According to HSE06+D3, C₂H₈MgN₂O₄Se₂ (No. 14) (at 8 GPa) has an average volume per atom of 10 A^3/atom.
At the DFT (r2SCAN) level, As3 Ga5 In3 P5 (No. 25) shows an average volume per atom of 23 A^3/atom.
According to DFT (r2SCAN), F6 Ge1 Ir1 (No. 143) has an average volume per atom of 13 A^3/atom.
According to LAK, NiAs-type AuSn (+1.5% uniaxial strain along [0001]) has an average volume per atom of 25 A^3/atom. When unstrained AuSn (P63/mmc) is measured, the volume is 22.35 Å³/atom (diffraction).
According to MACE-MPA-0 (machine-learned potential), Co4 Fe2 Mn1 Pt2 (No. 156) (-1% biaxial strain in the (0001) plane) has an average volume per atom of 13 A^3/atom.
At the PET-OMat-S (machine-learned potential) level, Bi1 Lu1 O6 Sr2 (No. 12) shows an average volume per atom of 15 A^3/atom.
At the hybrid DFT (HSE06) level, H1 La1 S1 (No. 187) (at 9 GPa) shows an average volume per atom of 17 A^3/atom.
At the hybrid DFT (HSE06) level, Mo1 O12 W3 (No. 107) (at 9 GPa) shows an average volume per atom of 13 A^3/atom.
At the r2SCAN+rVV10 level, Ca1 Fe1 O6 Ra1 Sr1 (No. 216) shows an average volume per atom of 14 A^3/atom.
At the hybrid DFT (HSE06) level, Mn1 Pd8 (No. 139) shows an average volume per atom of 15 A^3/atom.
At the rev-vdW-DF2 level, Bi4Se7S (Cm) (-1.6% uniaxial strain along [010]) shows an average volume per atom of 27 A^3/atom.
According to r2SCAN+D3(BJ), ZrTiS4 (C2/m) has an average volume per atom of 21 A^3/atom.